Computed values

Sc incorporated on the Ba sublattice (site 1 of 3) in hexagonal perovskite Ba5Ta4O15 (1 out of 5) was studied in HSE06 hybrid DFT, where its theoretical largest spacing between adjacent energy levels near the Fermi level equals 4.413 eV and its theoretical occupied-unoccupied gap equals 0.000 eV. Measurements on undoped Ba5Ta4O15 (P-3m1) find a band gap of 4.5 eV (powder, diffuse reflectance).
HfTiBi (space group Pnma, #62) was studied in r2SCAN meta-GGA, where its unit-cell edge length a equals 7.287 Å, its b equals 3.854 Å and its lattice parameter c equals 9.133 Å.
Within DFT (PBEsol), ZrIrRhIn (space group I-4m2, #119) is found to have an average DOS within approximately ±0.4 eV of the Fermi level of 0.302 states/eV per atom.
Zn incorporated on the N sublattice in platinum pernitride (space group Pa-3, #205) (1 out of 16) was studied in mBJ, where its theoretical occupied-unoccupied gap equals 0.000 eV.
Within DFT (PBEsol), a neutral Ag-on-Al antisite (site 4 of 4) in AgGa2Al5 (space group C2/m) (32-atom cell) is found to have an average DOS within approximately ±0.4 eV of the Fermi level of 0.356 states/eV per atom.
Within DFT (PBEsol), β-aluminum titanate (space group Cmcm, #63) is found to have a V/N of 10.2 Å3/atom.
the RuPtNi2Al4 (1 1 0) surface (space group P4mm, #99) (slab thickness = 10.6 Å) was studied in HSE06 hybrid DFT, where its average DOS within approximately ±0.2 eV of the Fermi level equals 0.271 states/eV per atom.
Ni incorporated on the Mn sublattice in TiMo2Mn (space group F-43m, #216) (1 out of 8) was studied in HISS, where its average DOS within approximately ±0.4 eV of the Fermi level equals 0.561 states/eV per atom.
the L21 HfNi2Sn (1 1 0) surface (slab thickness = 4.4 Å) was studied in r2SCAN meta-GGA, where its E_vac − EF equals 4.26 eV.
the HfFeNiSi2 (1 0 0) surface (space group I-4m2, #119) (slab thickness = 3.7 Å) was studied in PBEsol+DMFT, where its maximum dynamically screened moment of a d shell in the paramagnetic state equals 0.618 μ_B, its maximum equal-time d-shell moment equals 1.817 μ_B and its quasiparticle mass enhancement equals 1.516.
Within DFT (PBEsol), S incorporated on the O sublattice in double perovskite strontium aluminum niobate (1 out of 24) is found to have a theoretical largest spacing between adjacent energy levels near the Fermi level of 2.508 eV and a theoretical occupied-unoccupied gap of 2.508 eV.
Within r2SCAN meta-GGA, L12 CrPt3 (remark: doubtful: it includes the strain energy of another functional's geometry) is found to have an E_f of -0.33 eV/atom.